Computed values

PBE+D3(BJ) gives ordered Hf₀.₅Zr₀.₅Cl₄ in P2 a calculated smallest direct gap of 3.583 eV. In experiments on LiTaO3 (R3c), the volume is 10.57 Å³/atom (293 K, diffraction). DFT-PBEsol gives ilmenite-type lithium tantalate a volume of 11.1 Å³ per atom.